Calculated properties

According to DFT-PBEsol, Y3Sc2AlIn2N8 (P2/m) has a density of 6.060 g/cm³, a mean distance to the nearest neighbour of 2.254 Å, a lattice constant a of 5.682 Å, a lattice constant b of 3.302 Å, a lattice constant c of 10.74 Å and a β of the conventional cell of 99.69 °.

According to DFT (r2SCAN), ZnCa2NSb (P2_1/m) has a density of 4.284 g/cm³, a mean distance to the nearest neighbour of 2.240 Å, a lattice constant a of 6.890 Å, a lattice constant b of 4.023 Å, a lattice constant c of 8.278 Å and a β of the conventional cell of 108.1 °.

At the DFT (r2SCAN) level, Hf2Cu4Se5S (Pm) shows a density of 6.842 g/cm³, a mean distance to the nearest neighbour of 2.397 Å, a lattice constant a of 6.391 Å, a lattice constant b of 3.786 Å, a lattice constant c of 10.42 Å and a β of the conventional cell of 91.77 °.

At the DFT-PBEsol level, the Ca-Nb-Ir-Pt compound Ca2Nb4Ir3Pt (Amm2) shows a density of 9.969 g/cm³, a mean distance to the nearest neighbour of 2.721 Å, a lattice constant a of 6.291 Å, a lattice constant b of 6.284 Å, a lattice constant c of 10.31 Å and a mean distance from Ir to its 5 nearest neighbours of 2.561 Å.

According to hybrid DFT (HSE06), cadmium metaniobate (Amm2) has a density of 3.715 g/cm³, a mean distance to the nearest neighbour of 1.880 Å, a lattice constant a of 5.554 Å, a lattice constant b of 5.939 Å, a lattice constant c of 10.69 Å and a mean distance from Nb to its nearest neighbour of 1.733 Å. In the lab, CdNb2O6 (Pbcn) shows a density of 5.93 g/cm³ (single crystal, 290 K).

According to DFT (r2SCAN), Y6Rh2AlIn5Ge4 (Amm2) has a density of 6.991 g/cm³, a mean distance to the nearest neighbour of 2.801 Å, a lattice constant a of 8.589 Å, a lattice constant b of 12.56 Å, a lattice constant c of 7.183 Å and a mean distance from Al to its 6 nearest neighbours of 2.764 Å.

At the DFT (r2SCAN) level, the Nb-V-Ni compound NbV5Ni2 (P-4m2) shows a density of 7.356 g/cm³, a mean distance to the nearest neighbour of 2.406 Å, a lattice constant a of 4.704 Å, a lattice constant c of 4.743 Å, a mean distance from V to its 14 nearest neighbours of 2.739 Å and a mean distance from Nb to its 14 nearest neighbours of 2.754 Å.

According to DFT-PBEsol, Li2ZnHfS4 (lithium zinc hafnium sulfide) (P-42m) has a density of 3.824 g/cm³, a mean distance to the nearest neighbour of 2.365 Å, a lattice constant a of 5.426 Å, a lattice constant c of 5.693 Å and a mean distance from Li to its 4 nearest neighbours of 2.415 Å.

At the rev-vdW-DF2 level, Bi3Ba2SbO8 (Cm) shows a density of 6.822 g/cm³, a mean distance to the nearest neighbour of 2.147 Å, a lattice constant a of 19.62 Å, a lattice constant b of 4.411 Å, a lattice constant c of 6.508 Å and a β of the conventional cell of 95.70 °.

According to hybrid DFT (HSE06), ZrTi2Pt2NiGe3 (Cm) has a density of 9.158 g/cm³, a mean distance to the nearest neighbour of 2.492 Å, a lattice constant a of 13.79 Å, a lattice constant b of 4.178 Å, a lattice constant c of 5.942 Å and a β of the conventional cell of 115.3 °.

According to rev-vdW-DF2, Se3S5 (P1) has a density of 3.216 g/cm³, a mean distance to the nearest neighbour of 2.118 Å, a lattice constant a of 5.453 Å, a lattice constant b of 6.270 Å, a lattice constant c of 6.273 Å and a mean distance from Se to its 2 nearest neighbours of 2.268 Å.

According to DFT (r2SCAN), the W-Ir-Rh-Ni compound W2IrRhNi8 (P-4m2) has a density of 13.46 g/cm³, a mean distance to the nearest neighbour of 2.441 Å, a mean distance from Rh to its 16 nearest neighbours of 2.741 Å and a mean distance from Ir to its 16 nearest neighbours of 2.739 Å.

At the DFT (r2SCAN) level, Ni4Hf8AsP3 (Cm) shows a density of 11.64 g/cm³, a mean distance to the nearest neighbour of 2.477 Å, a lattice constant a of 10.36 Å, a lattice constant b of 7.186 Å, a lattice constant c of 7.520 Å and a β of the conventional cell of 111.1 °.

At the r2SCAN+D3(BJ) level, In2Ga4Te3SSe2 (Cm) shows a density of 5.134 g/cm³, a mean distance to the nearest neighbour of 2.528 Å, a lattice constant a of 17.50 Å, a lattice constant b of 3.977 Å, a lattice constant c of 10.53 Å and a β of the conventional cell of 107.3 °.

According to DFT (r2SCAN), BaCu2O2 (barium copper oxide) (I4_1/amd) has a density of 5.969 g/cm³, a mean distance to the nearest neighbour of 1.992 Å, a lattice constant a of 5.726 Å, a lattice constant c of 10.06 Å and a mean distance from Cu to its 2 nearest neighbours of 1.834 Å. In experiments on BaCu2O2 (I41/amd), a = 5.722, c = 10.064 Å (diffraction).

At the hybrid DFT (HSE06) level, Cs2Rh2Se3S (Cm) shows a density of 6.281 g/cm³, a mean distance to the nearest neighbour of 2.713 Å, a lattice constant a of 15.40 Å, a lattice constant b of 3.850 Å, a lattice constant c of 6.670 Å and a β of the conventional cell of 98.15 °.

At the DFT-PBEsol level, La2FeMoCu2Al10 (C2) shows a density of 4.857 g/cm³, a mean distance to the nearest neighbour of 2.521 Å, a lattice constant a of 8.304 Å, a lattice constant b of 9.717 Å, a lattice constant c of 7.979 Å and a β of the conventional cell of 118.6 °.

According to hybrid DFT (HSE06), alpha-RbN3 (I4/mcm) has a density of 2.739 g/cm³, a mean distance to the nearest neighbour of 1.666 Å, a lattice constant a of 6.374 Å, a lattice constant c of 7.609 Å and a mean distance from Rb to its 8 nearest neighbours of 3.140 Å. In experiments on RbN3 (I4/mcm), the density is 2.788 g/cm³ (293 K) and a = 6.36 Å (I, tetragonal, 298 K).

At the DFT (r2SCAN) level, Nb2VC2 (niobium vanadium carbide) (P4/mbm) shows a density of 7.770 g/cm³, a mean distance to the nearest neighbour of 2.226 Å, a lattice constant a of 5.959 Å, a lattice constant c of 3.139 Å, a mean distance from Nb to its 4 nearest neighbours of 2.330 Å and a mean distance from V to its 4 nearest neighbours of 2.259 Å.

At the DFT-PBEsol level, MgZn3O4 (Pmmm) shows a density of 6.112 g/cm³, a mean distance to the nearest neighbour of 2.122 Å, a lattice constant a of 3.017 Å, a lattice constant b of 4.257 Å, a lattice constant c of 6.017 Å and a mean distance from Zn to its 6 nearest neighbours of 2.134 Å.

According to DFT (r2SCAN), the Nb-Ni-Cu-Al compound NbNiCuAl (I-4m2) has a density of 7.432 g/cm³, a mean distance to the nearest neighbour of 2.599 Å and a mean distance from Nb to its 8 nearest neighbours of 2.600 Å.

At the DFT-PBEsol level, Sr3BaSb4H4 (P1) shows a density of 4.908 g/cm³, a mean distance to the nearest neighbour of 2.207 Å, a lattice constant a of 5.254 Å, a lattice constant b of 8.172 Å, a lattice constant c of 8.233 Å and a mean distance from Ba to its 2 nearest neighbours of 2.796 Å.

According to DFT-PBEsol, Fe2PtCoNi5 (Cm) has a density of 10.89 g/cm³, a mean distance to the nearest neighbour of 2.444 Å, a lattice constant a of 7.900 Å, a lattice constant b of 3.553 Å, a lattice constant c of 7.538 Å and a β of the conventional cell of 108.1 °.

At the DFT-PBEsol level, the Au-Ag-Ga-Sn compound Au4Ag4GaSn (C2) shows a density of 13.51 g/cm³, a mean distance to the nearest neighbour of 2.793 Å, a lattice constant b of 5.116 Å, a mean distance from Ga to its 12 nearest neighbours of 2.892 Å and a mean distance from Sn to its 12 nearest neighbours of 2.926 Å.

At the DFT-PBEsol level, BiScSrBaO6 (R3) shows a density of 6.726 g/cm³, a mean distance to the nearest neighbour of 2.195 Å, a lattice constant a of 5.873 Å, a lattice constant c of 14.25 Å, a mean distance from Ba to its 12 nearest neighbours of 2.940 Å and a mean distance from Sr to its 12 nearest neighbours of 2.933 Å.

At the DFT (r2SCAN) level, Sc4Cu4Al4InSn3 (Immm) shows a density of 5.915 g/cm³, a mean distance to the nearest neighbour of 2.897 Å, a lattice constant a of 8.220 Å, a lattice constant b of 8.298 Å, a lattice constant c of 8.339 Å and a mean distance from Sn to its 12 nearest neighbours of 2.933 Å.

According to hybrid DFT (HSE06), CsRb3Na2As2 (P3m1) has a density of 3.215 g/cm³, a mean distance to the nearest neighbour of 3.391 Å, a lattice constant a of 5.428 Å, a lattice constant c of 11.84 Å, a mean distance from Rb to its 11 nearest neighbours of 3.717 Å and a mean distance from Cs to its 11 nearest neighbours of 3.815 Å.

According to DFT-PBEsol, NaAg2Tl3S6 (sodium silver thallium sulfide) (C2/m) has a density of 7.052 g/cm³, a mean distance to the nearest neighbour of 2.639 Å, a lattice constant a of 6.744 Å, a lattice constant b of 11.53 Å, a lattice constant c of 6.688 Å and a β of the conventional cell of 109.0 °.

According to DFT-PBEsol, Fe5Ag2Pt2Ni (Pmm2) has a density of 11.84 g/cm³, a mean distance to the nearest neighbour of 2.532 Å, a lattice constant a of 2.659 Å, a lattice constant b of 3.750 Å, a lattice constant c of 13.28 Å and a mean distance from Pt to its 12 nearest neighbours of 2.644 Å.

At the DFT (r2SCAN) level, SrMo4W2S8 (strontium molybdenum tungsten sulfide) (P-1) shows a density of 6.251 g/cm³.

According to DFT (r2SCAN), Al2Ga2PSb3 (Pmm2) has a density of 4.573 g/cm³, a mean distance to the nearest neighbour of 2.519 Å, a lattice constant a of 4.235 Å, a lattice constant b of 8.480 Å, a lattice constant c of 5.961 Å and a mean distance from Sb to its 4 nearest neighbours of 2.648 Å.

At the hybrid DFT (HSE06) level, Ra2SrCd6As6 (radium strontium cadmium arsenide) (P-31m) shows a density of 6.600 g/cm³, a mean distance to the nearest neighbour of 2.858 Å, a lattice constant a of 7.880 Å, a lattice constant c of 7.784 Å, a mean distance from Ra to its 6 nearest neighbours of 3.352 Å and a mean distance from Sr to its 6 nearest neighbours of 3.310 Å.